DFT results

With r²SCAN, we obtain for the (114) Fe$_3$Pd$_{13}$ surface (P4/mmm, tetragonal) a surface energy σ of 1.60 J/m^2. Calculations on the (110) surface of zinc-blende GaP (F-43m) (atoms: as cut) with r2SCAN+rVV10 yield a semi-local DFT ionization potential (IP) of 5.24 eV and a semilocal EA of 3.46 eV. In the lab, it shows an ionisation energy of 5.98 eV (single crystal, (110) face, 1x1 surface) and an electron affinity of 3.74 eV ((110) face, photoemission ionisation energy less the band gap). Calculations on AgZnInTe$_3$ (C222$_1$, orthorhombic) with HSEsol yield a mean atomic volume of 31.1 Å^3/atom. Calculations on the (110) surface of Sr2NiGe3 (Fmmm) (no spin) with GGA-PBEsol yield a surface energy σ of 0.88 J/m^2. Calculations on CaPr$_2$Te$_4$ (P2/m, monoclinic) with r2SCAN+rVV10 yield a compression modulus of 34 GPa. With HSE, we obtain for Tl$_2$Cu$_2$Hf$_3$Se$_8$ (C2/m, monoclinic) a valence band complexity factor N$_v$*K* from HSE06 of 4.3, a smallest principal hole effective mass (HSE06) of 0.21 mₑ, a largest eigenvalue of the HSE06 hole effective mass tensor of 30.04 mₑ, a HSE06 minimum direct VB1–VB2 splitting near the VBM of 0.22 eV, an assured hole Fermi surface complexity factor (HSE06) of 3.7 and an assured hole density-of-states effective mass (HSE06) of 1.04 mₑ. Calculations on AlGeTe (R$\bar{3}$m, rhombohedral) with HSE yield a calculated min. direct gap of 1.28 eV. With HSE, we obtain for La$_2$BiCuS$_5$ (Pnma, orthorhombic) a calculated min. direct gap of 1.70 eV and a calculated band gap with SOC of 1.59 eV.